DFT results

We ran r²SCAN0 on YMnO3 (P63cm) (on the r2SCAN+U structure) and found that its theoretical band gap is 3.68 eV. Experimentally, YMnO3 (P63cm) has an optical gap of 1.28 eV (hexagonal, single crystal, 298 K, absorption edge).
We ran HSEsol on inverse spinel copper(II) ferrite (Imma, No. 74) and found that its theoretical band gap is 2.47 eV.
When rock salt vanadium(II) oxide (after r2SCAN+U structural relaxation) is calculated with G0W0@HSE06 with spin-orbit coupling, the theoretical band gap is 3.29 eV.
We ran HSE06 on SrSn2Se4 (Fdd2, No. 43) (geometry: r2SCAN-rVV10) (remark: it relaxed far from the starting structure) and found that its theoretical band gap is 1.91 eV.
We ran rVV10 on AgIO3 (silver(I) iodate) (Pca21, No. 29) and found that its theoretical band gap is 2.08 eV. In the lab, it shows a band gap of 3.4 eV (approximate value).
When perovskite lanthanum indium oxide (r2SCAN-optimized structure) is calculated with DD-RSH-CAM with spin-orbit coupling, the theoretical band gap is 5.27 eV.
We ran r²SCANh on BiCuOSe (bismuth copper selenium oxide) (P4/nmm, No. 129) (r2SCAN-optimized structure) and found that its theoretical band gap is 1.11 eV. As measured, it has a band gap of 0.8 eV (ZrSiCuAs type, approximate).
We ran LAK on corundum-type Ti2O3 (R-3c) and found that its theoretical band gap is 0.00 eV. Experiment gives it a band gap of 0.2 eV (corundum, approximate, semiconducting phase below 390 K).
We ran HSE06 on chalcopyrite AgFeSe2 (I-42d, No. 122) (r2SCAN-optimized structure) and found that its theoretical band gap is 1.69 eV. Measurements on it find a band gap of 0.23 eV (chalcopyrite).
When NaSmP2S6 (P21/c, No. 14) is calculated with vdW-DF2 (remark: 4f levels left out), the theoretical band gap is 2.51 eV.
When calcite calcium carbonate is calculated with PBE0, the theoretical band gap is 7.90 eV.
We ran G0W0@r²SCAN on KI (potassium iodide) (Fm-3m, No. 225) (geometry: r2SCAN-rVV10) and found that its theoretical band gap is 6.64 eV. In experiments on it, the band gap is 6.2 eV (B1 (NaCl-type)).
We ran HSEsol on palmierite-type strontium orthophosphate and found that its theoretical band gap is 7.50 eV.
We ran MS2 on Ba2Cu3O4Cl2 (I4/mmm, No. 139) and found that its theoretical band gap is 0.20 eV.
We ran TASK on HgCdSBr (Cmmm, No. 65) (geometry: r2SCAN-rVV10) and found that its theoretical band gap is 0.00 eV. In the lab, HgCdSBr (orthorhombic) shows a band gap of 2.41 eV.
When monoclinic Berthollet's salt is calculated with r²SCAN+rVV10, the theoretical band gap is 5.87 eV. When it is measured, the band gap is 8.0 eV (reflection and photoemission yield spectra).
When InBr (Cmcm) is calculated with vdW-DF2, the theoretical band gap is 1.78 eV. Measurements on InBr (Cmcm) find a band gap of 2.13 eV (an indirect exciton gap, at 2 K, by wavelength-modulated absorption, on a single crystal).
When Mg3(BO3)2 (trimagnesium diborate) (Pnnm, No. 58) is calculated with r²SCAN0, the theoretical band gap is 8.67 eV.
We ran vdW-DF3-opt2 on CaTaO2N (calcium tantalum oxynitride) (Pmc21, No. 26) and found that its theoretical band gap is 1.63 eV. As measured, CaTaO2N (Pnma) has an optical gap of 2.48 eV (powder, 298 K, approximate absorption onset, UV-Vis reflectance).
We ran HSE06+D3 on Cs3Bi2I6Cl3 (P-3m1, No. 164) and found that its theoretical band gap is 2.59 eV. In experiments on Cs3Bi2I6Cl3 (P-3m1), the band gap is 2.07 eV.
When Ba2TbNbO6 (I4/m) is calculated with RPBE (remark: 4f levels left out), the theoretical band gap is 3.09 eV.
We ran r²SCANh on alpha-chromic oxide and found that its theoretical band gap is 3.99 eV. Experiment gives it a band gap of 3.5 eV (eskolaite).
When CaZn2N2 (P-3m1, No. 164) is calculated with HSE06, the theoretical band gap is 1.87 eV. In experiments on CaZn2N2 (P-3m1), the band gap is 1.9 eV (crystalline CaZn2N2, powder, 300 K, optical absorption).
We ran HSE06 on B1 barium monoxide (r2SCAN-optimized structure) and found that its theoretical band gap is 3.33 eV. In the lab, BaO (Fm-3m) shows a band gap of 4.0 eV (rocksalt).
When pyrite iron disulphide is calculated with revPBE, the theoretical band gap is 0.43 eV.
We ran vdW-DF2 on kesterite Cu2ZnGeS4 (I-4) and found that its theoretical band gap is 0.00 eV. As measured, it has a band gap of 2.07 eV (300 K, optical transmission).
We ran an optimally tuned hybrid with spin-orbit coupling on PbVO3Cl (Pnma, No. 62) (geometry: r2SCAN-rVV10) and found that its theoretical band gap is 3.96 eV. Measurements on PbVO3Cl (Pnma) find a band gap of 2.25 eV (powder, diffuse reflectance).
When anglesite (lead sulphate) (Pnma, No. 62) is calculated with BEEF-vdW, the theoretical band gap is 4.09 eV.
When OsTe2 (osmium ditelluride) (Pa-3, No. 205) is calculated with PBE+D3, the theoretical band gap is 0.00 eV.
We ran r²SCAN+D3 on hauerite (MnS2) (Pa-3) (remark: D3 may have made this false) and found that its theoretical band gap is 0.98 eV. Measurements on it find a band gap of 2.0 eV (approximate value quoted from Zhou et al.).
We ran LAK on rock salt NaCl (Fm-3m, No. 225) (r2SCAN-optimized structure) and found that its theoretical band gap is 6.08 eV. Experimentally, NaCl (Fm-3m) has a band gap of 8.97 eV.
When chalcopyrite cadmium germanium diarsenide (geometry: r2SCAN-rVV10) is calculated with G0W0@HSE06, the theoretical band gap is 0.62 eV. When it is measured, the band gap is 0.54 eV (chalcopyrite).